With PBEsol+D3, we obtain for In2SSe2 (space group I41md) (remark: doubtful: it includes the strain energy of another functional's geometry) a formation energy of -0.46 eV/atom.
Calculations on SnSe2 (space group No. 166) with SCAN+rVV10 yield a volume of 26.8 Å³/atom. Experiment gives SnSe2 (P-3m1) a volume of 25.73 Å³/atom (diffraction).
With DFT (r2SCAN), we obtain for InCuNiZr (space group No. 216) a volume of 15.8 Å³/atom.
With hybrid DFT (HSE06), we obtain for Cs2PtCl6 (space group Fm-3m) a volume of 32.1 Å³/atom. When it is measured, the volume is 29.35 Å³/atom (diffraction).
Calculations on Al2GeS (space group No. 122) with DFT-PBEsol yield a volume of 21.8 Å³/atom.
Calculations on AlBN2 (space group No. 7) with GW (G₀W₀@HSE06) yield a calculated band gap of 4.41 eV.
Calculations on BaAu2P4 (space group Fddd) (+1% biaxial strain in the (010) plane) with DFT-PBEsol (remark: without LO-TO splitting) yield a highest zone-center phonon of 441 cm-1.
With MACE-MPA-0 (machine-learned potential), we obtain for HfCdMg5O8 (space group No. 71) a transverse speed of sound in a polycrystal of 3.653 km/s and an elastic Debye temperature of 536.3 K.
With HSE06+D3(BJ), we obtain for ZrHf2S2Se4 (space group No. 12) ((001) plane strained biaxially by -2%) a calculated band gap of 0.68 eV.
With DFT-PBEsol, we obtain for Cd4AsPAt2 (space group No. 82) a hole mass (harmonic mean over directions) of 0.104 m_e, a shear modulus (Hill average) of 10.36 GPa, a Young's modulus (Hill average) of 28.30 GPa, a highest zone-centre vibration of the computed cell of 342.9 cm⁻¹, an energy of mixing from Cd2PAt and Cd2AsAt in the I-42d structure of 0.692 meV/atom and a Poisson's ratio (Hill average) of 0.366.
Calculations on Tl2MgSiSe4 (space group No. 121) with r2SCAN0 yield a calculated band gap of 2.11 eV.
Calculations on RbNa2Sc3S6 (space group Cm) with DFT-PBEsol (remark: doubtful) yield an electron effective mass of 0.82 m_e.
Calculations on AgLuSSe (space group No. 166) with DFT (r2SCAN) yield a lattice constant a of 4.321 Å, a lattice constant c of 33.36 Å, a density of 7.277 g/cm³ and a mean distance to the nearest neighbour of 2.681 Å.
Calculations on YAsTe (space group No. 129) (external pressure of 1.5 GPa) with PET-OMat-S (machine-learned potential) yield a volume of 24.7 Å³/atom.
With PET-OMat-S (machine-learned potential), we obtain for Sn3Si2C3 (space group Fmm2) a volume of 18.0 Å³/atom.
Calculations on NbSrNO2 (space group No. 99) with hybrid DFT (HSE06) yield a calculated band gap of 2.93 eV. In the lab, NbSrNO2 (alloy, I4/mcm) shows a band gap of 1.9 eV (optical absorption edge).
Calculations on VAl3Fe6Si2 (space group No. 65) (uniaxially strained by +1.6% along [001]) with HISS yield a density of states within about 0.4 eV of the Fermi level of 0.273 states/eV per atom, an energy relative to the unstrained cell of 3.626 meV/atom and a uniaxial stress, positive in tension of 6.621 GPa.
Calculations on CoFeTe2 (space group No. 164) with DFT (r2SCAN) yield a volume of 17.2 Å³/atom.
With GW (G₀W₀@r2SCAN), we obtain for BaSbO3 (space group R-3) (-0.75% biaxial strain in the (11-20) plane) a calculated smallest direct gap of 2.950 eV. When unstrained BaSbO3 (breathing-distorted cubic perovskite, Fm-3m) is measured, the smallest direct gap is 2.54 eV (powder, 300 K, diffuse reflectance spectroscopy).
Calculations on K2NaI3 (space group No. 164) with SCAN (remark: doubtful: it includes the strain energy of another functional's geometry) yield a formation energy of -1.73 eV/atom.
Calculations on fluorite-type CoSi2 ((111) plane strained biaxially by +2%) with DFT (r2SCAN) yield a resistivity from phonons at 300 K (in the basal plane) of 10.31 μΩ cm, a resistivity from phonons at 300 K (along c) of 10.20 μΩ cm, an electron-phonon coupling constant λ of 0.424 and an electrons' mean free path at 300 K of 9.844 nm. Experimentally, unstrained CoSi2 (Fm-3m) has a resistivity of 15 μΩ cm (single crystal, 298 K, high residual resistivity from defects). Experimentally, unstrained CoSi2 (fluorite, Fm-3m) has a resistivity of 15 μΩ cm (298 K, approximate).
Calculations on BaInAu2Zn (space group I-4m2) with optB86b-vdW yield a density of states within about 0.2 eV of the Fermi level of 0.540 states/eV per atom.
With PET-OMat-S+D3(BJ) (machine-learned potential), we obtain for RhZrSb (space group No. 216) a mean lattice thermal conductivity at 300 K of 18.91 W/(m K) and a mean lattice thermal conductivity at 300 K with a single isotope of each element of 19.59 W/(m K).
With r2SCAN+D3(BJ)-ATM, we obtain for VCl2 (space group No. 12) a volume of 21.3 Å³/atom.